GGA-PBEsol predicts that Al₄InN₂Sb₃ [R3m] (remark: without LO-TO splitting) has a highest-frequency Γ mode without LO–TO splitting of 672 1/cm.
GGA-PBEsol gives Ga₂KCsS₄ [I422] a speed of sound (longitudinal, polycrystalline) of 3.660 km/s, a shear sound speed (polycrystalline) of 2.054 km/s and an elastic-constant Debye temperature T_D of 232.7 K.
r²SCAN predicts that Ni₂CaP₂ [I4/mmm] has an average DOS within approximately ±0.4 eV of the Fermi level of 0.486 states/eV per atom.
HSE06 gives CuAu [I4₁/amd] (remark: without LO-TO splitting) a highest-frequency Γ mode without LO–TO splitting of 166 1/cm.
HSE06 predicts that TiNbZr4Zn6 [I4/mmm] has a shear sound speed (polycrystalline) of 2.531 km/s and an elastic-constant Debye temperature T_D of 324.9 K.
HSE06+D3(BJ) gives BiSb₃Se₂Te₄ [Pm] a theoretical bandgap energy of 0.17 eV.
LDA+SOC predicts that TiSnPt3Se10 [P3m1] (at 1.5 GPa) has a theoretical bandgap energy of 0.00 eV.
GGA-PBEsol gives AlB2-type CrB₂ [P6/mmm] (+0.75% shear strain between [1-100] and [11-20]) an average DOS within approximately ±0.2 eV of the Fermi level of 0.861 states/eV per atom, a mean Fermi speed of 2.700 10⁵ m/s, a near-E_F spin polarization of 56.23 %, a max. atomic spin moment m_s of 0.544 μ_B, an energy difference ΔE with respect to the unstrained lattice of 0.265 meV/atom and a τ_shear of 1.543 GPa. Measurements on unstrained CrB2 (hexagonal C32 (AlB2-type), P6/mmm) find an ordered moment of 0.5 μB (single crystal, for Cr, neutron scattering).
r2SCAN+D4 gives RbKAsOF₅ [Imm2] a cell volume per atom of 16.2 Å^3/atom.
PET-OMAD-S (machine-learned potential) gives PtTe₃ [P4/mmm] a compression modulus of 88 GPa.
GGA-PBEsol gives Al₄PdLaGe₂ [R3̄m] a cell volume per atom of 20.1 Å^3/atom.
r²SCAN predicts that Zn₂Au₈ScHf [P1̄] (at 3 GPa) (remark: without LO-TO splitting) has a highest-frequency Γ mode without LO–TO splitting of 240 1/cm.
PET-OMat-S (machine-learned potential) predicts that CrTa₂ [P4/nmm] has a compression modulus of 198 GPa.
rVV10 gives Ti2Nb2SeS [Imma] (+3.38% shear strain between [010] and [001]) (remark: without LO-TO splitting) a highest-frequency Γ mode without LO–TO splitting of 312 1/cm.
HSE06 gives Sc2GaSi2 [P4/mbm] an elastic constant C33 of 190.8 GPa, an elastic constant C44 of 91.04 GPa, a Poisson's ratio ν_H in the Hill approximation of 0.218, a speed of sound (longitudinal, polycrystalline) of 6.877 km/s, a shear sound speed (polycrystalline) of 4.132 km/s and an elastic-constant Debye temperature T_D of 526.3 K.
GGA-PBEsol predicts that WRu2Si [P4/mmm] has a cell volume per atom of 13.3 Å^3/atom.
OFR2 gives Y₆Sb₃TeSe₂ [C2/m] a cell volume per atom of 27.0 Å^3/atom.
r²SCAN predicts that Sc3InAl2N6 [P3m1] has an average electron effective mass of 0.46 m_0.
GGA-PBEsol predicts that HgCd₆S₆Se [R3m] has a formation energy from the elements of -0.57 eV/atom.
GGA-PBEsol predicts that Be₂PbSnSeTe₃ [Pm] has a lowest q = 0 optical phonon frequency ν_opt (minus sign if imaginary) of 31.26 1/cm.
HSE06 predicts that KBrCl₂ [R3̄m] (remark: without LO-TO splitting) has a highest-frequency Γ mode without LO–TO splitting of 284 1/cm.
MACE-MPA-0 (machine-learned potential) predicts that ZnAu₂Pd [I4̄m2] has a compression modulus of 129 GPa.
SevenNet-l3i5 (machine-learned potential) gives Sc₂OS [R3̄m] a cell volume per atom of 14.0 Å^3/atom.
HSE06 gives Ag₄LiH₅ [I4/m] (on the lattice of LiAg4F5) (remark: doubtful: this method may have relaxed the cell to another structure than the given one) a theoretical smallest direct gap of 1.791 eV.